Computed values

rhombohedral rhenium(VI) chloride (ReCl₆) in R3̄
functional: rev-vdW-DF2
average DOS within approximately ±0.2 eV of the Fermi level: 0.630 states/eV per atom
near-E_F spin polarization: 69.68 %
maximum atom-resolved spin moment: 0.772 μ_B

HfSnS2Se2, sheet, -1.5% biaxial strain in its plane
functional: DFT (PBE)
nearest-neighbor distance averaged over all atoms: 2.579 Å
thickness d from the bottommost to the topmost atom: 3.135 Å
shortest S–neighbor distance in the first coordination shell: 2.495 Å
maximum distance from S to its first-shell neighbors: 2.778 Å

hexagonal Ga₂Th in P6/mmm, +0.75% biaxial strain in the (0001) plane
functional: DFT (PBEsol)
cell length a: 4.252 Å
lattice parameter c: 4.159 Å
crystallographic density D_x: 9.474 g/cc
nearest-neighbor distance averaged over all atoms: 2.709 Å
shortest Ga–neighbor distance in the first coordination shell: 2.455 Å
maximum distance from Ga to its first-shell neighbors: 2.455 Å
measured: unstrained Ga2Th (P6/mmm): a = 4.249, c = 4.253 Å (diffraction)

tetragonal PbLi₂GeS₄ in I4̄, -3% biaxial strain in the (001) plane, other dimensions held
functional: DFT (PBEsol)
nearest-neighbor distance averaged over all atoms: 2.338 Å
shortest Li–neighbor distance in the first coordination shell: 2.373 Å
maximum distance from Li to its first-shell neighbors: 2.465 Å

cubic Ba₃NSb in Pm3̄m, on the lattice of Sr3NSb
functional: DFT (PBE)
lowest optical phonon frequency at Γ (imaginary shown as negative): -284.1 cm⁻¹

trigonal MoWSeTe₃ in P3m1, -3% biaxial strain in the (0001) plane
functional: DFT-LDA
theoretical smallest valence-to-conduction band gap at the same k-point: 0.929 eV

orthorhombic Al₆P₅As in C222
functional: WC
hole conductivity effective mass (directional harmonic mean): 0.311 m0

tetragonal IrLaSi₃ in I4mm, -2.25% biaxial strain in the (110) plane, other dimensions held
functional: r2SCAN meta-GGA
remark: without LO-TO splitting
maximum zone-center phonon frequency (no LO-TO splitting): 412 cm⁻¹

rhombohedral AlCu in R3̄m
functional: PET-MAD-S 1.6 (machine-learned potential)
atomic volume: 13.4 Å³ per atom
measured: AlCu (C2/m): volume 14.03 Å³/atom (diffraction)

hexagonal MoW₄N₅ in P6̄m2, +2% biaxial strain in the (0001) plane, other dimensions held
functional: LAK
average DOS within approximately ±0.2 eV of the Fermi level: 0.575 states/eV per atom
strain energy E_s: 19.39 meV atom⁻¹
⟨σ_∥⟩ (tension positive): 15.08 GPa

monoclinic GaInO₃ in Cm, +2% uniaxial strain along [010], other dimensions held
functional: HSEsol
remark: doubtful: it includes the strain energy of another functional's geometry
strain energy E_s: 10.78 meV atom⁻¹

HfMoN2 in Pmm2
functional: r2SCAN+rVV10
average DOS within approximately ±0.2 eV of the Fermi level: 0.062 states/eV per atom

InHfN2F in P-6m2
functional: PET-MAD-S 1.6 (machine-learned potential)
atomic volume: 13.9 Å³ per atom

trigonal Ge₃Si in P3m1, +2.4% biaxial strain in the (0001) plane, other dimensions held
functional: DFT (PBEsol)
nearest-neighbor distance averaged over all atoms: 2.458 Å
shortest Si–neighbor distance in the first coordination shell: 2.434 Å
maximum distance from Si to its first-shell neighbors: 2.466 Å

monoclinic In₁₀P₈SbAs in Pm
functional: PET-MAD-S 1.6+D3(BJ) (machine-learned potential)
formation enthalpy: -0.33 eV atom⁻¹

MnTe in P63/mmc, +2.25% shear strain between [0001] and [1-100]
functional: LDA (VWN)
net magnetization: 0.00 μB per atom